Sc2SbTe3 (space group C2/m) by r²SCAN+rVV10 → density 5.53 g/cm³, energy above competing phases 31 meV/atom, cohesive energy 4.29 eV/atom, states at Fermi level 0.20 per eV per atom
Ti3Mn2N (space group R32) by r2SCAN meta-GGA → volume 13.3 Å³/atom
CsNa2YBi2 (space group P2/c) by r2SCAN meta-GGA → net moment 0.00 μB/atom
Fe3Ru3Ag (space group Pmm2) by r2SCAN meta-GGA → energy of formation 0.05 eV/atom
trigonal silver fulminate (AgCNO) (space group R-3) by HSE06 hybrid DFT → calculated least direct gap 4.32 eV, calculated band gap with spin-orbit coupling 4.30 eV
NiAs-type NiTe (space group P63/mmc), (10-11) surface, spin-paired calculation by r2SCAN meta-GGA → surface energy 0.25 J/m2
Al2Mo3N6 (space group P63/mcm) by r2SCAN meta-GGA → net moment 0.00 μB/atom
Ca2ZrO4 (space group Pbam) by HSE06 hybrid DFT → calculated least direct gap 5.47 eV
Ca3Mg2Fe(CO3)6 (space group P-1) by r²SCAN+U → net moment 0.00 μB/atom
Ca3LaFe4Si4 (space group P4mm), double counting: fixed, bands: r2scan, kelvin: 600 by r²SCAN+DMFT at 600 K with a fixed double counting → magnetic ions' share of the states at the poorer edge of the gap by DMFT, taken as 0 if there is no gap or a wide band sets it 0.00 %
Sr2FeTaO6 (space group P21/c) by r²SCAN+U → largest atomic moment 4.03 μB, magnetisation 0.00 T, lead of parallel spins over the best other order -23 meV per magnetic atom
LiFeRh4Ga6 (space group C2/m) by r2SCAN meta-GGA → largest atomic moment 2.42 μB, magnetisation 0.00 T, size of the spin polarisation at Fermi level 0.00 %, lead of parallel spins over the best other order -120 meV per magnetic atom
MnCo2Ir (space group P4mm) by r2SCAN meta-GGA → volume 12.4 Å³/atom
VFeRuSi (space group F-43m) by r2SCAN meta-GGA → volume 12.2 Å³/atom
Mo2(BO3)F3 (space group R32) by r2SCAN meta-GGA → bulk modulus 139 GPa
YTi2O5 (space group Pmn21) by r²SCAN+U → largest atomic moment 0.59 μB, magnetisation 0.00 T
Ta3Si (space group Pnma) by r2SCAN meta-GGA → calculated band gap 0.00 eV; vs measured: Ta3Si (A15, Pm-3n): band gap = 0 eV (a metal, no gap)
BSF (space group P21), spin-paired calculation by r²SCAN+rVV10 → calculated least direct gap 3.72 eV
FeV2S4 (space group C2/m) by r2SCAN meta-GGA → energy of formation -1.04 eV/atom
ordered Ba0.5Sr0.5Ge2 (space group P-3m1), (01-11) surface by r2SCAN meta-GGA → work function 3.38 eV
WFeSi (space group Cmcm) by r2SCAN meta-GGA → largest atomic moment 1.68 μB, magnetisation 0.00 T, size of the spin polarisation at Fermi level 0.00 %, lead of parallel spins over the best other order -7.5 meV per magnetic atom
Cu2O(SO4) (space group C2/c) by HSE06 hybrid DFT → net moment 0.00 μB/atom; vs measured: CuS0.5O2.5 (alloy, C2/m): saturation moment per atom = 0.0575 μB (along b, 1.5 K, neutron diffraction)
Y2CoNi9 (space group Pmma) by r2SCAN meta-GGA → density 7.95 g/cm³, energy above competing phases 10 meV/atom, cohesive energy 4.84 eV/atom, states at Fermi level 0.77 per eV per atom
Pd2In3 (space group P-3m1) by r²SCAN with the coupling to phonons → Sommerfeld coefficient γ in r2SCAN 3.92 mJ/(mol K²)